Calculated properties

rev-vdW-DF2 gives MoReS4 (molybdenum rhenium sulfide) [P-6m2] a cell volume per atom of 17.7 Å3/atom. DFT (PBEsol) predicts that Sr8SnPbO12 (strontium tin lead oxide) [R-3] (uniaxial strain ε = +2% along [11-20]) has a cell volume per atom of 15.7 Å3/atom. DFT (PBEsol) gives Fe5Al6 [Immm] (+0.5% biaxial strain in the (010) plane) a cell volume per atom of 12.7 Å3/atom. DFT (PBEsol) gives TiBi2AlO6 (titanium bismuth aluminum oxide) [R3] a cell volume per atom of 11.6 Å3/atom. rVV10 predicts that IrSnTe4 (iridium tin telluride) [P2/m] has a cell volume per atom of 28.9 Å3/atom. MACE-MPA-0 (machine-learned potential) predicts that In3Al3Sb2As4 [P3m1] has a cell volume per atom of 28.6 Å3/atom. r2SCAN meta-GGA predicts that Pu2SOF2 [I222] has a cell volume per atom of 17.6 Å3/atom. r2SCAN meta-GGA gives the Ni-Au-Sn compound NiAuSn [I4/mmm] a cell volume per atom of 17.3 Å3/atom. r2SCAN meta-GGA predicts that GeAs2S2Te2 [Pmm2] (under 0.5 GPa pressure) has a cell volume per atom of 25.3 Å3/atom. PET-OMat-S (machine-learned potential) gives the Mn-Fe-Pd-Ni compound MnFePd2Ni4 [P4/mmm] a cell volume per atom of 12.4 Å3/atom. r2SCAN meta-GGA gives IrSb (iridium antimonide) [Fm-3m] a cell volume per atom of 19.7 Å3/atom. DFT (PBEsol) gives the Fe-Ir-Cu compound FeIr9Cu2 [P4/mmm] a cell volume per atom of 13.5 Å3/atom. r2SCAN+rVV10 gives BiAs2PSe2Te4 [Pm] a cell volume per atom of 28.2 Å3/atom. HSE06 hybrid DFT gives Hg2MgZnSe4 (mercury magnesium zinc selenide) [C2] a cell volume per atom of 26.9 Å3/atom. MS2 predicts that NbC2 (niobium carbide) [P6/mmm] has a cell volume per atom of 9.0 Å3/atom. SOGGA predicts that HfZr2CoNi2Al3 [Amm2] has a cell volume per atom of 15.3 Å3/atom. DFT (PBEsol) gives V8CrMo [C2/m] a cell volume per atom of 13.0 Å3/atom. PET-OMat-S (machine-learned potential) predicts that the Sr-Ca-Mg-Al compound SrCaMgAl7 [P-4m2] has a cell volume per atom of 22.4 Å3/atom. r2SCAN meta-GGA gives Mg3Zn4Te7 [Cm] a cell volume per atom of 30.8 Å3/atom. r2SCAN+rVV10 gives HfNbS3Te [P3m1] (uniaxial strain ε = +1.5% along [1-100]) a cell volume per atom of 22.8 Å3/atom. DFT-LDA gives the W-Co-Ni-Cu compound WCoNiCu [Pmmm] a cell volume per atom of 11.5 Å3/atom. PET-OMAD-S (machine-learned potential) predicts that PtS [P42/mmc] (+1.5% biaxial strain in the (001) plane) has a cell volume per atom of 18.6 Å3/atom. When unstrained PtS (P42/mmc) is measured, the volume is 18.36 Å³/atom (diffraction). r2SCAN meta-GGA gives SrTaH7 (strontium tantalum hydride) [P21/m] (under 9 GPa pressure) a cell volume per atom of 8.6 Å3/atom. r2SCAN+D3(BJ)-ATM+SOC predicts that the Sc-Zn-Al compound Sc2ZnAl [P4/mmm] has a cell volume per atom of 18.6 Å3/atom.